LaAlSn2 (space group P-3m1) by r2SCAN => E_form -0.44 eV/atom
CuGa2S4 (space group I-4) by HSE06 => mean atomic volume 20.8 Å3/atom
LiYAuIn (space group F-43m) by LDA => E_form -0.76 eV/atom
LuHI (space group R-3m) by rVV10 (remark: doubtful: the average over energy may be far from the value at the Fermi level itself, and can even change the other way) => mean density of states in a window of roughly ±0.2 eV centred on EF 0.289 states/eV per atom
BaCa2La (space group P4/mmm) by r2SCAN => elastic stiffness c13 13.51 GPa, elastic stiffness c33 20.57 GPa, elastic stiffness c44 15.90 GPa, ν_VRH 0.248, isotropic aggregate VP 3.041 km s⁻¹, polycrystalline transverse sound velocity 1.760 km s⁻¹
GaSn3C3N (space group Pm) by SevenNet-0 (machine-learned potential) => E_form 0.54 eV/atom
TiGaAl (space group P-6m2) by r2SCAN => ρ_calc 5.124 g/cm³, mean nearest-neighbour (NN) spacing 2.603 Å, lattice parameter along the a axis 4.270 Å, c 2.967 Å, average nearest-neighbor distance at the 14-coordinate Ti site 2.890 Å
CsICl2 (space group P63/mmc) by PBEsol => mean atomic volume 51.4 Å3/atom [measured: CsICl2 (R-3m): volume 35.27 Å³/atom (diffraction)]
Ca2Co4B4ON (space group Cmmm), uniaxial strain ε = -2.4% along [100] by CHGNet 0.3.0 (machine-learned potential) (remark: without LO-TO splitting) => highest-frequency Γ mode without LO–TO splitting 1013 1/cm
ZrNb2Si6 (space group C222) by PET-MAD-S 1.6 (machine-learned potential) => mean atomic volume 15.1 Å3/atom
MgScNO (space group Pmma) by MACE-MPA-0 (machine-learned potential) => isotropic shear modulus μ (Hill approximation) 57.53 GPa, E_VRH 149.8 GPa, ν_VRH 0.302, isotropic aggregate VP 7.855 km s⁻¹, polycrystalline transverse sound velocity 4.183 km s⁻¹, θD from the mean sound velocity 599.0 K
ScZnAsO (space group P4/nmm) by r2SCAN => lowest zone-centre optic mode frequency (negative when imaginary) 22.58 1/cm, lattice thermal conductivity at 300 K, averaged over x, y and z 3.021 W/m·K, lattice thermal conductivity perpendicular to the c axis at 300 K 3.620 W/m·K, direction-averaged lattice contribution to the thermal conductivity at 300 K with every element isotopically pure 3.028 W/m·K
Pd3In (space group R-3m) by PBEsol => mean density of states in a window of roughly ±0.4 eV centred on EF 0.786 states/eV per atom
Cd5HgSe4Te2 (space group P3m1) by PBEsol (remark: without LO-TO splitting) => highest-frequency Γ mode without LO–TO splitting 191 1/cm
Ti2Ir (space group I4/mcm), on the lattice of Zr2Ir by AM05 => mean density of states in a window of roughly ±0.2 eV centred on EF 1.339 states/eV per atom
Ag2ZnGeS2Te2 (space group Fmm2) by HSE06 (remark: doubtful: the gap is so narrow that the bands may be inverted) => me* 0.12 m_e